First-principles data

## vacancy-ordered double perovskite rubidium hexachloropalladate [Fm3̄m, no. 225]
PET-OMAD-S (machine-learned potential) results
atomic volume: 27 Å3/atom
lab value: volume 27.69 Å³/atom (diffraction)

## zinc-blende silicon carbide
rSCAN results
atomic volume: 10 Å3/atom
lab value: volume 10.35 Å³/atom (diffraction)

## In6 La1 Li1 [P4/mmm, no. 123]
DFT (PBEsol) results
atomic volume: 24 Å3/atom

## ordered Cd₀.₂₅Hg₀.₇₅Te [Pm3̄m, no. 221]
PET-OMat-S (machine-learned potential) results
atomic volume: 29 Å3/atom

## SnGe4Si [P3m1]
PET-MAD-S 1.6 (machine-learned potential) results
atomic volume: 24 Å3/atom

## CoNiAl2 [P4/mmm]
MEAM (force field) results
atomic volume: 12 Å3/atom

## ordered AlAs₀.₂₅Sb₀.₇₅ [P4̄3m, no. 215]
DFT (PBEsol) results
atomic volume: 28 Å3/atom

## In2Ga2AsSb3 [Cm]
DFT (PBEsol) results
atomic volume: 30 Å3/atom

## Fe6 Ir1 Ni3 Ru2 [Cmmm, no. 65]
DFT (PBEsol) results
atomic volume: 12 Å3/atom

## molybdenum monocarbide (MoC) [P6₃/mmc, no. 194]
DFT (PBE) results
atomic volume: 10 Å3/atom

## cubic aluminum nitride [F4̄3m, no. 216]
DFT (PBE) results
atomic volume: 11 Å3/atom
lab value: AlN (P63mc): volume 10.43 Å³/atom (diffraction)

## In1 Sc2 [P6₃/mmc, no. 194]
DFT (PBEsol) results
atomic volume: 22 Å3/atom

## tetragonal strontium zirconate [I4/mcm, no. 140]
DFT (PBE) results
atomic volume: 14 Å3/atom
lab value: SrZrO3 (Pnma): volume 13.79 Å³/atom (diffraction)

## CoSbS [Pbca]
PET-MAD-S 1.6 (machine-learned potential) results
atomic volume: 17 Å3/atom
lab value: volume 16.90 Å³/atom (diffraction)

## Al1 As1 Ga2 N1 P1 [C222₁, no. 20]
DFT (PBE) results
atomic volume: 18 Å3/atom

## As3 Au2 K10 P1 [P3m1, no. 156]
revPBE results
atomic volume: 37 Å3/atom

## Co1 Mo1 Si1 [Pnma, no. 62]
DFT (PBE) results
atomic volume: 13 Å3/atom

## Cd1 Li1 Pd5 Pt1 [P4/mmm, no. 123]
r2SCAN meta-GGA results
atomic volume: 15 Å3/atom

## Ge1 Si1 Ta1 [P3₂12, no. 153]
DFT (PBEsol) results
atomic volume: 15 Å3/atom

## boron nitride (BN) [Fmm2, no. 42]
rev-vdW-DF2 results
atomic volume: 9 Å3/atom
lab value: BN (F-43m): volume 5.91 Å³/atom (diffraction)

## orthorhombic palladium diselenide
PET-MAD-S 1.6 (machine-learned potential) results
atomic volume: 20 Å3/atom
lab value: volume 21.20 Å³/atom (diffraction)

## β-potassium bismuth sulfide
DFT (PBE) results
atomic volume: 28 Å3/atom
lab value: volume 27.18 Å³/atom (293 K, diffraction)

## In2GaAl2P5 [Cm]
GFN1-xTB (tight binding) results
atomic volume: 24 Å3/atom

## selenium (Se) [C2, no. 5]
PBE+D3(BJ) results
atomic volume: 24 Å3/atom
lab value: Se (P21/c): volume 28.47 Å³/atom (173 K, diffraction)